Calculated properties

| crystal | symmetry | case | theory | result |
|---|---|---|---|---|
| orthorhombic MgWB | Cmcm, no. 63 | - | DFT (r2SCAN) | magnetization M 0.0 μB/atom |
| orthorhombic Hf3Bi2Sb(041) | Cmcm, no. 63 | - | r2SCAN+rVV10 | vacuum work function 4.2 eV |
| hexagonal BaGeSi3O9 | P-6c2, no. 188 | - | r2SCAN+rVV10, averaged at 300 K | average hole effective mass 2.86 mₑ |
| cubic TiMoRe2 | Fm-3m, no. 225 | - | DFT (r2SCAN) | surface energy of the most stable facet and termination 3.27 J/m2; work function of the most stable termination of the lowest-energy surface 4.75 eV |
| hexagonal Y7Pt3 | P63mc, no. 186 | - | DFT (r2SCAN) | E_form -0.9 eV atom⁻¹ |
| rhombohedral In2Ta2NbS6 | R32, no. 155 | - | r2SCAN+rVV10 | bulk modulus 39 GPa |
| orthorhombic CaPtGa2 | Cmcm, no. 63 | - | DFT (r2SCAN) | magnetization M 0.0 μB/atom |
| tetragonal KSrNb2O6 | P4/mmm, no. 123 | - | DFT (r2SCAN) | cell volume per atom 13 Å^3/atom |
| trigonal Bi4As2Se3 | P-3m1, no. 164 | - | HSE06+D3 | computed bandgap energy 0.4 eV |
| tetragonal CaV3O6 | P42/nmc, no. 137 | - | r2SCAN+U | largest site-resolved magnetic moment 1.60 Bohr magnetons; magnetic polarization J 0.56 T; absolute DOS spin polarization at EF 100 %; ferromagnetic stabilization energy relative to the lowest competing magnetic order 11 meV per magnetic atom |
| triclinic BGGS (BaGa2GeS6) | P1, no. 1 | - | PBEsol ΔSCF, scaled to measurement | estimated energy of the first Ce³⁺ 4f–5d absorption band 3.75 eV |
| orthorhombic La2Ni(011) | Pnma, no. 62 | NSP calculation | DFT (r2SCAN) | vacuum work function 2.6 eV |
| tetragonal SrPtBi2(101) | P4/nmm, no. 129 | slab: large | DFT (r2SCAN) | CO adsorption energy using the regularized-restored SCAN (r²SCAN) functional -1.19 eV |
| tetragonal Al2GeS | I-42d, no. 122 | - | rev-vdW-DF2 | computed bandgap energy 1.2 eV |
| tetragonal Sr3Nb2O7 | I4/mmm, no. 139 | - | DFT (r2SCAN) | bulk modulus 158 GPa |
| orthorhombic ScPd2Si | Pnma, no. 62 | - | DFT (r2SCAN) | E_form -1.0 eV atom⁻¹ |